At the RPBE level, a nanosheet of MoSe2 (remark: without LO-TO splitting) shows a highest phonon wavenumber at q = 0 (without LO–TO splitting) of 328 cm-1.
At the PBE level, Fe16La3Dy4 (I-42m) shows a unit cell dimension a of 7.342 angstrom and a c-axis length of 14.52 angstrom.
According to PBEsol, VN (P63/mmc) has an electronic DOS in a window of about ±0.2 eV centered on the Fermi energy of 0.394 states/eV per atom, an avg. Fermi velocity vF of 2.752 10⁵ m/s and an energy relative to the WC-type phase of 109.2 meV per atom.
At the CHGNet 0.3.0 (machine-learned potential) level, CrNbN2 (Pmm2) (uniaxial [001] strain of +2.4%) shows a mean atomic volume of 9.9 Å3/atom.
Experimentally, unstrained WP2 (Cmc21) has a band gap of 0 eV (a metal, no gap). At the PBEsol level, WP2 (C2/m) (-2.25% uniaxial strain along [100], other dimensions held) shows a computed VBM–CBM gap of 0.00 eV.
According to PBE, Sc2Ni2N3Br3 (P-6m2) (on the lattice of Sc2Ni2N3Cl3) has an electronic DOS in a window of about ±0.2 eV centered on the Fermi energy of 0.303 states/eV per atom, a spin polarization near the Fermi level of 34.45 % and a highest spin moment of any atom of 0.727 μ_B.
According to PBEsol, Ga3Li (Pm-3m) has a bulk elastic modulus of 56 GPa.
At the PET-OMAD-S (machine-learned potential) level, Si4CGe3 (Amm2) (uniaxial [100] strain of -1.5%) shows an energy difference ΔE with respect to the unstrained lattice of 1.656 meV per atom and a tension-positive uniaxial stress of -1.966 GPa.
At the PBEsol level, MnNi6Se8 (Fm-3m) (remark: doubtful: it includes the strain energy of another functional's geometry) shows an E_f of -0.11 eV/atom.
According to LAK, Sn2GeSi2 (Imm2) (uniaxial [100] strain of +2.4%) (remark: doubtful: so small a gap may close between the k-points) has a computed VBM–CBM gap of 0.06 eV.
At the LDA level, Sn4Ni4CuAg7 (Pm) ((010) in-plane biaxial strain of +2%) shows a computed VBM–CBM gap of 0.00 eV.
At the PBEsol level, HfGeSi2O8 (Imm2) ((001) in-plane biaxial strain of -1%) shows a unit cell dimension a of 6.105 angstrom, a b lattice parameter of 6.331 angstrom, a c-axis length of 5.842 angstrom, a density ρ of 6.402 g/cm³, a nearest-neighbor distance averaged over all atoms of 1.810 angstrom and a minimum first-shell coordination distance d_min of Si of 1.751 angstrom.
According to PET-OMat-S (machine-learned potential), a sheet of Sn3S4Se2 (+0.75% uniaxial strain in its plane, at right angles to a shortest lattice vector) has an energy difference ΔE with respect to the unstrained lattice of 0.407 meV per atom and an in-plane uniaxial stress (+ tensile, − compressive) of 0.428 N/m.
According to MACE-MPA-0 (machine-learned potential), CuBiO2 (Pnma) (remark: without LO-TO splitting) has a highest phonon wavenumber at q = 0 (without LO–TO splitting) of 419 cm-1.
At the PBE level, YNi4Zn8 (I4/mmm) shows a magnetic moment per atom of 0.00 Bohr magnetons per atom.
According to PBE, Al3Ga5N8 (P3m1) has a mean atomic volume of 11.3 Å3/atom.
According to PBE+D3(BJ), Ga2TeSe (P-3m1) ((0001) in-plane biaxial strain of +2%) has a mean atomic volume of 28.0 Å3/atom.
At the revPBE level, SnHf3O8 (I-42m) shows an E_f of -2.92 eV/atom.
At the r2SCAN+D3(BJ) level, PaYO4 (I41/amd) ((001) in-plane biaxial strain of +3%) shows a CBM effective mass of 2.31 m_e.
At the PBEsol level, TaSi3C4 (Pm) (3 GPa) (remark: doubtful) shows a d_max from Ta to its first coordination shell of 2.240 angstrom.
At the PBE level, SrCaSTe (R3m) shows an E_f of -1.88 eV/atom.
At the PBE level, Au2K3Rb3O2 (P-4m2) (uniaxial [110] strain of +2.4%) shows an average lateral strain of -0.619 %.
At the PBE level, Mn6Sr2As5 (I4/mmm) shows a highest spin moment of any atom of 3.410 μ_B.
According to PBEsol, Mo3TiC4 (C2/m) has a unit cell dimension a of 10.18 angstrom, a b lattice parameter of 3.034 angstrom, a c-axis length of 5.284 angstrom, a density ρ of 7.939 g/cm³, a nearest-neighbor distance averaged over all atoms of 2.138 angstrom and a conventional unit-cell parameter β of 100.4 °.